Simulation summary

| Formula | Symmetry | Case | experiment | Functional | Remark | Highest phonon wavenumber at q = 0 (without LO–TO splitting) [cm^-1] |
|---|---|---|---|---|---|---|
| HfZrMoN3 (hafnium zirconium molybdenum nitride) | P-6m2, no. 187 | - | - | PET-MAD-S 1.6 (machine-learned potential) | without LO-TO splitting | 651 |
| Hg3Se2Te | P3m1 | - | - | DFT-PBEsol | without LO-TO splitting | 170 |
| Al5B2P2N5 | R3m, no. 160 | - | - | PET-MAD-S 1.6 (machine-learned potential) | without LO-TO splitting | 1163 |
| SrAg2S2 (strontium silver sulfide) | P-3m1, no. 164 | - | - | DFT-r2SCAN | without LO-TO splitting | 258 |
| IBr (iodine monobromide) | Cmcm, no. 63 | at the lattice parameters of ICl | - | optB88-vdW | doubtful: it relaxed to a cell whose proportions differ from the given one's by over 8%; without LO-TO splitting | 187 |
| beta-gallium selenide | - | +0.75% [1-100] uniaxial strain | unstrained GaSe (hexagonal layered (beta), P63/mmc): highest zone-centre phonon 306.4 cm⁻¹ (single crystal, Raman scattering) | PET-OMat-S+D3(BJ) (machine-learned potential) | without LO-TO splitting | 298 |
| SnCd3SSe3 | R3m, no. 160 | pressurized to 0.5 GPa | - | SevenNet-l3i5 (machine-learned potential) | without LO-TO splitting | 205 |
| Rh-Ni-Ag compound RhNi2Ag3 | P4/mmm, no. 123 | - | - | DFT-HSE06 | doubtful; without LO-TO splitting | 200 |
| Sc2TiGaO (scandium titanium gallium oxide) | P4/mmm, no. 123 | - | - | DFT-PBEsol | without LO-TO splitting | 604 |
| Y-Au-Cd compound Y4Au3Cd | P4/mmm, no. 123 | at the lattice parameters of Y4Au3Zn | - | DFT-PBEsol | without LO-TO splitting | 182 |
| KLi2As | R3m | - | - | PET-OMat-S (machine-learned potential) | without LO-TO splitting | 426 |
| Ca-Y-Ag-In compound CaYAgIn | F-43m, no. 216 | - | - | PET-MAD-S 1.6 (machine-learned potential) | without LO-TO splitting | 188 |
| Hf2TaSe4Te2 | P3m1, no. 156 | -1% [1-100] uniaxial strain | - | r²SCAN+D3(BJ) | without LO-TO splitting | 235 |
| InAlAsBi | P2221, no. 17 | - | - | DFT-r2SCAN | without LO-TO splitting | 316 |
| ordered Hg0.8Cd0.2Se0.2Te0.8 | R3m, no. 160 | - | - | Stillinger-Weber (force field) | without LO-TO splitting | 201 |
| α′-Ag3In | Pm-3m | -0.5% uniaxial strain along [111] | - | DFT-PBEsol | doubtful: the k-mesh, or the interpolation on it, may be too coarse; without LO-TO splitting | 158 |
| Rb2MgI4 (rubidium magnesium iodide) | I4/mmm, no. 139 | - | - | PET-MAD-S 1.6 (machine-learned potential) | without LO-TO splitting | 174 |
| ordered CdS0.25Se0.5Te0.25 | R3m, no. 160 | +2% biaxial strain parallel to (10-10), zero out-of-plane strain | - | DFT-r2SCAN | without LO-TO splitting | 258 |
| TaF4 (tantalum tetrafluoride) | I4/mmm, no. 139 | biaxial ε∥ = -3%, (001) plane | - | r²SCAN+D3(BJ) | doubtful; without LO-TO splitting | 643 |
| Sn2S3 (tin sesquisulfide) | P-3m1, no. 164 | - | - | rVV10 | without LO-TO splitting | 270 |
| InGaAl4P2As4 | Cm | on the lattice of InGaAl4P2Sb4 | - | DFT-PBEsol | without LO-TO splitting | 344 |
| Tl2Se (thallium(I) selenide) | P-3m1, no. 164 | - | - | HSE03 | without LO-TO splitting | 108 |
| Hf3TiCN3 | Immm | - | - | PET-MAD-S 1.6 (machine-learned potential) | without LO-TO splitting | 638 |
| phi-AgIn2 | - | biaxial ε∥ = -3%, (110) plane | - | DFT-PBEsol | without LO-TO splitting | 198 |